Calculations on the orthorhombic palladium diselenide(100) surface (12.6 Å film) with DFT-PBEsol yield a WF of 5.1 eV. Experiment gives PdSe2 (puckered pentagonal layered, Pbca) a work function of 4.88 eV (film, 20 layers, Kelvin probe force microscopy). With MS2, we obtain for the (110) surface of NbP (I41md) (7.1 Å film) a WF of 3.9 eV. Calculations on the (0001) surface of LiFe6Ge4 (R-3m) (19.1 Å film) with DFT-PBEsol yield a WF of 4.9 eV. With PW91, we obtain for the In1 Y2(11-20) surface (P6_3/mmc, no. 194) (10.6 Å film) a WF of 3.5 eV.